Simulation summary

At the DFT-HSE06 level, the (010) surface of orthorhombic PbCsBr₃ (6.8 Å film) shows a calculated band gap of 4.4 eV.

According to PBE+rVV10L, the (110) surface of ordered Ba₀.₅Sr₀.₅O in #123 (13.6 Å film) has a calculated smallest direct gap of 1.855 eV.

When MgZnO2 (alloy, P63mc) is measured, the band gap is 4.5 eV (film). At the DFT-PBE level, the (10-10) surface of MgZnO2 in R-3m (3.5 Å film) shows a calculated smallest direct gap of 1.438 eV.

According to DFT-r2SCAN, SnCu₂Ag in #31 has a density of states within about 0.2 eV of the Fermi level of 0.271 states/eV per atom.

At the DFT (LDA) level, the (110) surface of Sn₄Ni₃ in #12 (3.8 Å film) (remark: doubtful: it includes the strain energy of another functional's geometry) shows a surface energy of 1.4 J/m².

At the PBE+D3 level, the (11-20) surface of LiGaAsI in R3m (12.4 Å film) shows an electron affinity of 3.9 eV.

According to DFT (LDA), InPN₂ in #156 has a density of states within about 0.2 eV of the Fermi level of 0.224 states/eV per atom and a mean Fermi velocity of 4.756 10⁵ m/s.

According to DFT-PBE, the (010) surface of MoZrHf₂C₄ in #12 (8.1 Å film) has a density of states within about 0.2 eV of the Fermi level of 0.350 states/eV per atom.

According to vdW-DF-cx, the (001) surface of GaCsS₂-mC16 (8.3 Å film) has an electron affinity of 2.8 eV.

At the WC level, ordered Sc₀.₇₅Al₀.₂₅N in #12 shows a calculated widest gap near the Fermi level of 0.215 eV and a calculated gap between filled and empty levels of 0.215 eV.

In experiments on SiO2 (phase not stated), the electron affinity is 0.9 eV. At the DFT-PBE level, the (001) surface of stishovite (SiO₂) (12.1 Å film) shows an electron affinity of 4.3 eV.

According to PET-OMat-S (machine-learned potential), AlGaInP₃ in #44 has a volume of 23 Å³ per atom.

At the DFT (LDA) level, a sheet of ordered SbCl₁.₅I₁.₅ in #157 (1 layer) (remark: doubtful) shows an ionization energy of 7.0 eV.

At the revPBE level, the (001) surface of ordered Hf₀.₅Ti₀.₅O₂ in #113 (18.5 Å film) shows a calculated smallest direct gap of 2.508 eV.

According to DFT-PBEsol, the (11-20) surface of AlCo₂Si₂ in #164 (5.8 Å film) has a mean distance to the nearest neighbour of 2.279 Å, a distance between the film's outermost nuclei of 4.194 Å and a shortest distance between two atoms of 2.258 Å.

According to DFT-r2SCAN, the (100) surface of tetragonal YOF in #129 (9.5 Å film) has a mean distance to the nearest neighbour of 2.241 Å, a distance between the film's outermost nuclei of 7.743 Å and a shortest distance between two atoms of 2.121 Å.

According to PBE+D3, the (0001) surface of ilmenite-type SnZnO₃ in #148 (14.0 Å film) (remark: doubtful: it includes the strain energy of another functional's geometry) has a surface energy of 1.0 J/m².

At the RPBE+D3(BJ) level, the (100) surface of ordered In₀.₄Al₀.₆P in #44 (6.0 Å film) shows an ionization energy of 5.4 eV.

According to DFT (LDA), the (100) surface of FeLiP in #129 (5.5 Å film) (remark: doubtful: it includes the strain energy of another functional's geometry) has a surface energy of 2.0 J/m².

At the DFT (LDA) level, the point defect P(Te) (next to 3 Ge and 3 Sn) in Sn₂GeSeTe₂ in #156 (1 in 8) (remark: doubtful: it includes the strain energy of another functional's geometry) shows a substitution energy of 0.7 eV.

At the WC level, the (010) surface of CaSb₂ in #11 (4.3 Å film) (remark: doubtful) shows a density of states within about 0.2 eV of the Fermi level of 0.862 states/eV per atom.

At the PET-OMat-S (machine-learned potential) level, ordered Na₀.₅Li₀.₅S in #12 shows a bulk modulus of 26 GPa.

According to DFT (LDA), the (001) surface of RbF in #225 (10.9 Å film) has an electron affinity of 0.9 eV.

At the PW91 level, ZrHf₃Si₄S₄ in #107 (remark: doubtful: it includes the strain energy of another functional's geometry) shows an energy of mixing from ZrSiS and HfSiS in the P4/nmm structure of -0.075 meV/atom.